compound; space group; system; theory; remark; result; experiment
Li5TlO4; P2/m; -; HSE06; -; theoretical smallest direct gap 3.559 eV; -
SnS2; Pnnm; on the lattice of PbS2; HSE06; -; theoretical smallest direct gap 1.146 eV; unstrained SnS2 (CdI2 type (C6), P-3m1): smallest direct gap 2.88 eV (direct transition, optical absorption)
K2AcSbTe4; P2/m; -; DSH; -; theoretical smallest direct gap 2.116 eV; -
LiBaP; P63/mmc; -; PBEsol; -; theoretical smallest direct gap 0.912 eV; -
LiTlCl2; Cmcm; -; LDA; -; theoretical smallest direct gap 3.523 eV; -
K3In2Br5; I4/mmm; -; HSE06; -; theoretical smallest direct gap 2.411 eV; -
Al3PAs2; I-4m2; +1.6% biaxial strain in the (110) plane, other dimensions held; mTASK; -; theoretical smallest direct gap 3.142 eV; -
ordered Zn0.5Hg0.5S; Pmn21; +1.5% biaxial strain in the (001) plane, other dimensions held; HSE06; -; theoretical smallest direct gap 1.445 eV; -
B5N3PAs; Imm2; at 4 GPa; HSE06; -; theoretical smallest direct gap 1.258 eV; -
Cs2TiBr4Cl2; I4/mmm; -; HSE12s; -; theoretical smallest direct gap 2.837 eV; -
KHClI; Pm; at 2 GPa; SCAN+rVV10; -; theoretical smallest direct gap 4.261 eV; -
LiBiTe2; R-3m; -; B1WC; -; theoretical smallest direct gap 1.752 eV; -
Si4Ge3Sn; Cm; -3% biaxial strain in the (001) plane, other dimensions held; HSE06; doubtful; theoretical smallest direct gap 0.750 eV; -
MgAs2; I4122; at 4 GPa; HSE06; -; theoretical smallest direct gap 1.578 eV; -
zinc-blende BeO; -; -1% biaxial strain in the (110) plane; DD-RSH-CAM; -; theoretical smallest direct gap 11.79 eV; unstrained BeO (wurtzite, P63mc): band gap 10.6 eV
BeZnSe2; P3m1; -3% uniaxial strain along [0001]; HSE06; -; theoretical smallest direct gap 3.592 eV; -
ordered Ti0.5Zr0.5S1.5Se0.5; Cm; on the lattice of HfZrS3Se; HSE06+D3(BJ); -; theoretical smallest direct gap 1.046 eV; -
ScVO4; Cmcm; -; HSE06; -; theoretical smallest direct gap 4.639 eV; ScVO4 (I41/amd): optical gap 3.49 eV (77 K, lowest band of the luminescence excitation spectrum)
ordered Sn0.125Ge0.25Si0.625; R3m; -; HSE06; -; theoretical smallest direct gap 0.897 eV; -
Mg2ZrO4; C2/m; -; LDA+U; -; theoretical smallest direct gap 3.861 eV; -
YBS3; C2/m; +2.25% biaxial strain in the (001) plane, other dimensions held; PBEsol; -; theoretical smallest direct gap 1.510 eV; -
LiZrPtGa; F-43m; -; LDA; -; theoretical smallest direct gap 1.706 eV; -
MgCu2GeSe4; I-42m; +3% uniaxial strain along [001]; HSE06; -; "theoretical smallest direct gap 1.239 eV; energy relative to the unstrained cell 2.573 meV/atom; uniaxial stress, positive in tension 1.291 GPa"; -
NaLiH4O2BrI; Pm; at 8 GPa; DD-r²SCANH; -; theoretical smallest direct gap 6.965 eV; -